DFT results

Within HSE06@PBE, GaAl₅P₂As₄ (010) (Cm) (12.0 Å slab) is found to have a calculated band-gap energy of 1.73 eV.
Mg₄ZnS₅ (C2/m) was studied in HSE06@PBE, where its calculated band-gap energy equals 2.91 eV.
The (010) surface of Ta2O5 (Pmmn) (13.1 Å film) was studied in PBEsol, where its calculated band-gap energy equals 0.81 eV. Measurements on bulk Ta2O5 (phase not stated) find a band gap of 3.9 eV.
A sheet of alpha-SnS (Pnma) (2 layers) was studied in HSE06@PBE, where its calculated band-gap energy equals 1.71 eV. Experiment gives SnS (Pnma) an optical gap of 1.81 eV (film, 2 layers, 0.8 nm, optical absorbance).